First-principles data

HSE predicts that tetragonal CuHfNi (I4mm, #107) (with the lattice vectors of HfPdNi) has a density of states within about 0.2 eV of the Fermi level of 0.299 states/eV per atom and a mean Fermi velocity of 6.242 10⁵ m/s.
GLLB-SC gives Li2SnGeSe3S (Cm) (+1.6% biaxial strain in the (100) plane, other dimensions held) a theoretical smallest direct gap of 2.661 eV.
MS-B86bl predicts that MgIr3 (Imm2) has a volume of 14.2 Å³/atom.
HSE12s predicts that trigonal C6MoNbTa4 (P3m1, #156) has a theoretical band gap of 0.00 eV.
HSE06+D3(BJ) gives tetragonal S2Ta3 (I4/mmm, #139) a bulk modulus of 202 GPa.
SevenNet-0 (machine-learned potential) gives BaN3Cl (P21/m) an energy of formation of -1.01 eV/atom.
PET-MAD-S 1.6 (machine-learned potential) gives hexagonal CGeSi2 (P6_3mc, #186) a lowest optical phonon at the zone centre (negative if imaginary) of 78.89 cm⁻¹.
r²SCAN predicts that rhombohedral Au2GeSb (R3m, #160) has a resistivity times mean free path, ρλ (in the basal plane) of 10.42 10⁻¹⁶ Ω m² and a resistivity times mean free path, ρλ (along c) of 9.647 10⁻¹⁶ Ω m².
GGA-PBEsol predicts that Ca3InPd4 (Im-3m) has a theoretical band gap of 0.00 eV.
PET-OMat-S (machine-learned potential) predicts that tetragonal Ge2HfPt2 (I4/mmm, #139) (remark: doubtful: it relaxed to a cell whose proportions differ from the given one's by over 8%; without LO-TO splitting) has a top optical phonon of 307 cm-1.
HSE gives trigonal GeSi2Sn (P3m1, #156) (remark: without LO-TO splitting) a top optical phonon of 463 cm-1.
rSCAN predicts that cubic RhSY (F-43m, #216) has a volume of 19.4 Å³/atom.
HSE predicts that black orthorhombic caesium lead iodide (uniaxially strained by -0.8% along [100]) has a lowest optical phonon at the zone centre (negative if imaginary) of 14.82 cm⁻¹.
v2-sregTM gives monoclinic AlNaS2 (C2/c, #15) (with the lattice vectors of InAlS2) a theoretical band gap of 2.79 eV.
PET-OMat-S (machine-learned potential) gives orthorhombic LaLiSSe2Sr (Cmcm, #63) an energy of formation of -1.87 eV/atom.
PBEsol0 gives rhombohedral F6FeLi (R-3, #148) a largest spin moment on one atom of 2.551 μB.
PBEsol+SOC gives cubic Au2InY (Fm-3m, #225) (with the lattice vectors of ZrAu2In) (remark: doubtful) a mean Fermi velocity of 8.267 10⁵ m/s.
GGA-PBEsol gives Rh2O3(II)-type gallia a theoretical band gap of 2.43 eV. In the lab, Ga2O3 (β, C2/m) shows a band gap of 4.6 eV.
PET-OMat-S (machine-learned potential) gives orthorhombic aluminum(II) oxide (Immm, #71) a mean lattice thermal conductivity at 300 K of 31.89 W/(m K) and a mean lattice thermal conductivity at 300 K with a single isotope of each element of 31.91 W/(m K).
GGA-PBEsol gives orthorhombic Bi2LaO4Se2Y (Amm2, #38) an energy of formation of -2.08 eV/atom.
r²SCAN gives tetragonal AlBa2Ga3Te8 (P-42m, #111) a mean electron mass of 0.28 m_e.
HISS gives HfTiIn (P4/nmm) a volume of 21.3 Å³/atom.
WC predicts that L21 Fe2MnSi (under biaxial strain of +1.6% in the (110) plane) has a net moment of 0.75 μB/atom. When unstrained Fe2MnSi (L2_1, Fm-3m) is measured, the saturation moment per atom is 0.583 μB.
r²SCAN predicts that Sr2IrCd (Cm) has a lowest optical phonon at the zone centre (negative if imaginary) of 76.95 cm⁻¹.
PBEsol+DMFT gives rhombohedral LiRhSe2 (R-3m, #166) a theoretical band gap of 1.02 eV.
r²SCAN gives cubic AuCa2Cu (Fm-3m, #225) a lowest optical phonon at the zone centre (negative if imaginary) of 58.85 cm⁻¹, an electron-phonon coupling constant λ of 0.425 and an electrons' mean free path at 300 K of 7.585 nm.
GGA-PBEsol predicts that tetragonal C2CuNa (P4/mmm, #123) (uniaxially strained by +0.5% along [100]) has a volume of 17.0 Å³/atom.
GFN1-xTB (tight binding) gives rhombohedral In5NP4 (R3m, #160) (+3% [0001] uniaxial strain, lateral dimensions fixed) an energy relative to the unstrained cell of 7.470 meV/atom and a uniaxial stress, positive in tension of 3.163 GPa.
HSE gives monoclinic sodium bisulfide (P2_1/m, #11) a density of 1.793 g/cm³, a mean distance to the nearest neighbour of 1.774 Å, a lattice constant a of 3.930 Å, a lattice constant b of 4.486 Å, a lattice constant c of 5.978 Å and a β of the conventional cell of 99.78 °. Experimentally, it has a = 3.916, b = 4.454, c = 5.938 Å (4 K, neutron powder diffraction, on the paper's own axes). Experimentally, NaHS (rhombohedral, R-3m) has a density of 1.79 g/cm³.
r²SCAN gives Li3PO4 (P-3m1) a theoretical smallest direct gap of 6.369 eV. In the lab, Li3PO4 (Pnma) shows an optical gap of 8.16 eV (single crystal, 293 K, optical absorption edge at K = 100 cm-1).
r2SCAN+D3(BJ) predicts that ε-indium(II) selenide has an energy relative to the R3m structure of 0.31 meV/atom.
MACE-MPA-0 (machine-learned potential) predicts that orthorhombic GaIn5P4Sb2 (C222, #21) has a shear modulus (Hill average) of 22.79 GPa, a Young's modulus (Hill average) of 60.14 GPa, a Poisson's ratio (Hill average) of 0.320, a Vickers hardness (empirical estimate) of 3.441 GPa, a longitudinal speed of sound in a polycrystal of 4.184 km/s and a transverse speed of sound in a polycrystal of 2.155 km/s.